Compound & Symmetry & Case & Theory & Result & lab value \\
\hline
Cl4 H2 Mg3 & I4/mmm & - & DFT-PBEsol & lattice parameter a 7.300 Å; c-axis length 7.261 Å & - \\
CsCl-type rhodium aluminide & - & - & DFT-PBE & lattice parameter a 3.001 Å; ρ$_{calc}$ 7.978 g cm⁻³; mean nearest-neighbour distance 2.599 Å; minimum interatomic distance 2.599 Å & a = 2.981 Å (B2), density = 8.1 g/cm³ (X-ray) \\
Na3As-type lithium phosphide & - & biaxially strained by +2% in the (0001) plane & DFT-PBEsol & lattice parameter a 4.314 Å; c-axis length 7.497 Å & unstrained Li3P (Na3As type, P63/mmc): a = 4.273, c = 7.594 Å \\
lithium aluminate & P4$_{1}$2$_{1}$2 & - & DFT-PBEsol & lattice parameter a 5.165 Å; c-axis length 6.251 Å; ρ$_{calc}$ 2.626 g cm⁻³; mean nearest-neighbour distance 1.804 Å; minimum interatomic distance 1.760 Å & a = 5.169, c = 6.268 Å (γ), density = 2.55 g/cm³ (γ) \\
1T-HfSe2 & P-3m1 & As substituting for Se, 1 in 18 & r2SCAN+D3(BJ) & lattice parameter a 3.743 Å; c-axis length 6.149 Å; mean distance between the dopant and its 3 nearest neighbours 2.635 Å; per-atom volume change ΔV/V$_{0}$ -1.700 % & - \\
Al2 Ga1 N3 & Cm & S$_{N}$ center (site 1 of 6), 1 out of 18 & DFT-PBE & lattice parameter a 11.77 Å; unit-cell edge length b 3.203 Å; c-axis length 7.601 Å; mean distance between the dopant and its 4 nearest neighbours 2.278 Å; per-atom volume change ΔV/V$_{0}$ 4.794 % & - \\
ordered Si$_{0.5}$Sn$_{0.5}$ & P1 & P$_{Si}$ center (site 4 of 4), 1 out of 16 & DFT-r2SCAN & lattice parameter a 4.234 Å; unit-cell edge length b 7.289 Å; c-axis length 7.431 Å; mean distance between the dopant and its 4 nearest neighbours 2.591 Å; per-atom volume change ΔV/V$_{0}$ 0.054 % & - \\
Ba3 S5 Sn1 & I4/mcm & - & DFT-PBEsol & lattice parameter a 8.358 Å; c-axis length 14.37 Å & - \\
orthorhombic perovskite barium titanate & - & Ni$_{Ti}$ center, biaxial ε$_{∥}$ = +1% on (001), 25% Ni & DFT (LDA) & lattice parameter a 3.974 Å; unit-cell edge length b 5.661 Å; c-axis length 5.506 Å; mean distance between the dopant and its 6 nearest neighbours 1.948 Å; per-atom volume change ΔV/V$_{0}$ -1.680 % & - \\
Bi1 Cl1 O2 Sr1 & Cmcm & - & DFT-r2SCAN & lattice parameter a 5.733 Å; unit-cell edge length b 12.46 Å; c-axis length 5.613 Å & a = 5.711, b = 12.408, c = 5.589 Å (powder X-ray diffraction, on the paper's own axes) \\
Hf1 S1 Se1 & P3m1 & - & PBE+D3(BJ) & lattice parameter a 3.655 Å; c-axis length 29.62 Å & - \\
SnSi11 & Cm & Ga substituting for Si (site 1 of 11), 4.55% Ga & DFT-r2SCAN & lattice parameter a 20.39 Å; unit-cell edge length b 3.898 Å; c-axis length 6.796 Å; mean distance between the dopant and its 4 nearest neighbours 2.402 Å; per-atom volume change ΔV/V$_{0}$ 0.428 % & - \\
strontium selenide & I4/mmm & La$_{Sr}$ center, (001)-oriented, in-plane biaxial strain of +3%, 1 of 16 sites doped & DFT-PBEsol & lattice parameter a 4.512 Å; c-axis length 6.133 Å; mean distance between the dopant and its 6 nearest neighbours 3.068 Å; per-atom volume change ΔV/V$_{0}$ -0.377 % & - \\
As1 Ga1 In2 P2 & P3m1 & Zn$_{Ga}$ center, 1 out of 4 & DFT (LDA) & lattice parameter a 4.054 Å; c-axis length 9.988 Å; mean distance between the dopant and its 4 nearest neighbours 2.407 Å; per-atom volume change ΔV/V$_{0}$ -0.427 % & - \\
wurtzite ZnO & P63mc & Y substituting for Zn, 1 in 18 & DFT-PBEsol & lattice parameter a 3.277 Å; c-axis length 5.252 Å; mean distance between the dopant and its 4 nearest neighbours 2.133 Å; per-atom volume change ΔV/V$_{0}$ 2.976 % & - \\
Ga1 N6 Sc2 Y3 & P2/m & - & DFT-r2SCAN & lattice parameter a 5.810 Å; unit-cell edge length b 3.300 Å; c-axis length 8.146 Å; ρ$_{calc}$ 5.428 g cm⁻³; mean nearest-neighbour distance 2.249 Å; mean separation ⟨d⟩ between gallium and its 6 closest neighbors 2.358 Å & - \\
WMoN2 & Cm & - & DFT-PBEsol & lattice parameter a 5.699 Å; unit-cell edge length b 17.11 Å; c-axis length 2.845 Å & - \\
Ge2 Si4 W3 & C2/m & Al$_{Si}$ center (next to 2 Ge, 3 Si and 5 W), 1 out of 12 & DFT-PBE & lattice parameter a 8.676 Å; unit-cell edge length b 3.267 Å; c-axis length 9.825 Å; mean distance between the dopant and its 10 nearest neighbours 2.677 Å; per-atom volume change ΔV/V$_{0}$ 0.538 % & - \\
ordered GeS$_{0.25}$Te$_{0.25}$Se$_{0.5}$ & Pm & - & rVV10 & lattice parameter a 4.600 Å; unit-cell edge length b 3.965 Å; c-axis length 11.26 Å & - \\
ordered Mg$_{0.4}$Zn$_{0.6}$O & Imm2 & - & DFT-PBE & lattice parameter a 3.277 Å; unit-cell edge length b 16.35 Å; c-axis length 4.576 Å & - \\
Cd1 Ni2 O4 & I4$_{1}$/amd & - & DFT-PBE & lattice parameter a 5.933 Å; c-axis length 8.970 Å; ρ$_{calc}$ 6.180 g cm⁻³; mean nearest-neighbour distance 1.981 Å; mean separation ⟨d⟩ between cadmium and its 4 closest neighbors 2.170 Å & - \\
dihafnium sulfide & P6$_{3}$/mmc & Cl$_{S}$ center, 1 out of 8 & DFT-PBE & lattice parameter a 3.369 Å; c-axis length 11.88 Å; mean distance between the dopant and its 6 nearest neighbours 2.692 Å; per-atom volume change ΔV/V$_{0}$ 0.041 % & - \\
In2Au3Sb5 & R3m & - & DFT-PBEsol & lattice parameter a 4.449 Å; c-axis length 53.78 Å; ρ$_{calc}$ 7.724 g cm⁻³; mean nearest-neighbour distance 2.684 Å; minimum interatomic distance 2.640 Å & - \\
CuBiOTe & P4/nmm & N substituting for O, 25% N & DFT-r2SCAN & lattice parameter a 4.024 Å; c-axis length 9.956 Å; mean distance between the dopant and its 4 nearest neighbours 2.280 Å; per-atom volume change ΔV/V$_{0}$ 2.968 % & - \\